Experiment gives MgO (Fm-3m) a band gap of 7.7 eV (approximate). When sodalite-type magnesium oxide is calculated with PBEsol, the computed minimum direct band gap is 2.836 eV. Experimentally, Mg0.25Zn0.75O (alloy, wurtzite, P63mc) has a band gap of 3.8 eV (film, 300 K, optical absorption). We ran HSE06@PBE on ordered Mg₀.₂₅Zn₀.₇₅O in P3m1 (biaxial ε_∥ = -2%, (0001) plane) and found that its computed minimum direct band gap is 2.987 eV.